Crystal; Symmetry; Functional; Atomic volume [Å^3/atom]; expt.
Mg₃AgAu₅; #193; r2SCAN meta-GGA; 18; -
GaAlS2; C2/c; r2SCAN+rVV10; 23; -
Na₃Sr₂TaO₆; #12; r2SCAN meta-GGA; 14; -
(NH4)2TiF6; P-3m1; r2SCAN+rVV10; 8; volume = 8.39 Å³/atom (diffraction)